1. MgO (Fm-3m), +1% uniaxial strain along [111]: DFT-LDA atomic volume 9.2 Å3/atom; vs lab value: unstrained MgO (Fm-3m): volume = 9.34 Å³/atom (diffraction)
2. AlB<sub>2</sub>N<sub>3</sub> (P-4m2), external pressure of 3 GPa: HSE06 hybrid DFT atomic volume 7.1 Å3/atom
3. Ag<sub>2</sub>In (C2/c): HSE06 hybrid DFT atomic volume 19.2 Å3/atom
4. Ba2SeTe (P4/mmm): HSE06 hybrid DFT atomic volume 40.2 Å3/atom
5. Y<sub>2</sub>PtAg (Fm-3m): r2SCAN meta-GGA atomic volume 22.2 Å3/atom
6. Mg<sub>2</sub>V<sub>2</sub>O<sub>7</sub> (magnesium pyrovanadate) (P-1): MACE-MPA-0 (machine-learned potential) atomic volume 12.8 Å3/atom; vs lab value: volume = 12.13 Å³/atom (diffraction)
7. ZrO<sub>2</sub> (zirconia) (C2/m): DFT (PBEsol) atomic volume 14.7 Å3/atom; vs lab value: ZrO2 (P21/c): volume = 11.74 Å³/atom (diffraction)
8. YScAu<sub>2</sub>Ge<sub>2</sub> (P3m1): HSE12s+SOC atomic volume 19.6 Å3/atom
9. Al<sub>2</sub>In<sub>3</sub>NAs<sub>4</sub> (Cm): DFT (PBEsol) atomic volume 22.8 Å3/atom
10. Ga<sub>2</sub>Al<sub>3</sub>S<sub>8</sub> (C2/m): HSE06 hybrid DFT atomic volume 18.6 Å3/atom
11. NaCl (sodium chloride): DFT (PBEsol) atomic volume 22.1 Å3/atom; vs lab value: volume = 22.42 Å³/atom (295 K, diffraction)
12. ZnTa<sub>3</sub>B<sub>8</sub> (P6/mmm): DFT (PBEsol) atomic volume 9.1 Å3/atom
13. SrLaPt<sub>2</sub>P<sub>2</sub> (P-3m1): r2SCAN meta-GGA atomic volume 21.6 Å3/atom
14. Ta<sub>2</sub>V<sub>3</sub> (Fmmm), external pressure of 4 GPa: rev-vdW-DF2 atomic volume 14.9 Å3/atom
15. cubic strontium fluoride (Fm-3m): DFT-LDA atomic volume 15.0 Å3/atom; vs lab value: volume = 16.26 Å³/atom (diffraction)
16. GeSSe (P-3m1): rVV10 atomic volume 22.1 Å3/atom
17. Na3Ta2BiO9 (P-3m1): DFT (PBEsol) atomic volume 12.8 Å3/atom
18. TeO<sub>2</sub> (tellurium dioxide) (Fdd2): PET-OMat-S+D3(BJ) (machine-learned potential) (remark: doubtful: it relaxed to a cell whose proportions differ from the given one's by over 8%) atomic volume 15.4 Å3/atom; vs lab value: TeO2 (P41212): volume = 14.66 Å³/atom (diffraction)
19. CdZn<sub>4</sub>S<sub>4</sub>Se (R3m): PET-OMAD-S (machine-learned potential) atomic volume 20.8 Å3/atom
20. CdSc2Se4 (P-42m): r2SCAN meta-GGA atomic volume 29.8 Å3/atom
21. MgSiO<sub>3</sub> (magnesium metasilicate) (R3c), external pressure of 3 GPa: rMS-RPBEl atomic volume 8.5 Å3/atom; vs lab value: MgSiO3 (Pbca) at ambient pressure: volume = 10.42 Å³/atom (diffraction)
22. Ga<sub>2</sub>PN (P4/mmm), (001) biaxial strain, ε = -2.4%: rev-vdW-DF2 atomic volume 13.1 Å3/atom
23. WMo<sub>2</sub>Se<sub>2</sub>Te<sub>4</sub> (P-6m2): DFT-LDA atomic volume 23.2 Å3/atom
24. orthorhombic bismuth metasilicate (Cmc2<sub>1</sub>), (100) biaxial strain, ε = -0.5%: DFT (PBEsol) atomic volume 13.8 Å3/atom
25. YHfTiIr<sub>2</sub> (F222): PET-OMat-S (machine-learned potential) atomic volume 20.7 Å3/atom
26. EuAg4Sb2 (R-3m): MACE-MPA-0 (machine-learned potential) atomic volume 23.3 Å3/atom; vs lab value: volume = 22.72 Å³/atom (295 K, diffraction)
27. Na2PdC2 (P-3m1): r2SCAN meta-GGA atomic volume 17.8 Å3/atom
28. GaAl2P3 (P3m1), at 4 GPa: DFT (PBEsol) atomic volume 19.5 Å3/atom
29. CaPtZn<sub>2</sub> (P4/mmm): rev-vdW-DF2 atomic volume 18.0 Å3/atom
30. Ti<sub>2</sub>PtS<sub>4</sub>Se<sub>2</sub> (P3m1): r2SCAN+D3(BJ) atomic volume 20.1 Å3/atom
31. La<sub>3</sub>Te<sub>2</sub>S (P-3m1), external pressure of 6 GPa: DFT-LDA atomic volume 27.1 Å3/atom
32. Fr<sub>2</sub>Rb<sub>2</sub>Ag<sub>4</sub>Te<sub>3</sub>Se (Cm): r2SCAN meta-GGA atomic volume 35.5 Å3/atom